Calculated properties

delafossite copper gallium oxide [R3̄m] | PBE0 | calculated band gap 3.17 eV [experiment: band gap 2.55 eV (powder, optical absorption)]
gamma-silver iodide | HSEsol | calculated band gap 2.35 eV [experiment: band gap 2.8 eV (zincblende)]
monoclinic Nb₂Rb₃AsSe₁₁ [Cc] | DFT-HSE06 | calculated band gap 2.02 eV
β-selenium tetrachloride | PBE0 (remark: it relaxed far from the starting structure) | calculated band gap 4.87 eV
Cs2ZnGe3S8 [P21/c], on the r2SCAN+rVV10 structure | LC-ωPBE (remark: it relaxed far from the starting structure) | calculated band gap 8.26 eV [experiment: Cs2ZnGe3S8 (phase not stated): band gap 3.32 eV]
skutterudite cobalt triarsenide, at the r²SCAN equilibrium geometry | B3LYP | calculated band gap 0.87 eV [experiment: band gap 0.18 eV (skutterudite, polycrystal, hot-pressed, thermal gap from resistivity)]
CsCl-type thallium iodide [Pm3̄m] | PBE0 | calculated band gap 3.04 eV [experiment: TlI (Cmcm): band gap 2.8 eV]
orthorhombic SnMgSrSe₄ [Fdd2] | B3LYP | calculated band gap 3.05 eV [experiment: SnMgSrSe4 (orthorhombic): band gap 1.8 eV]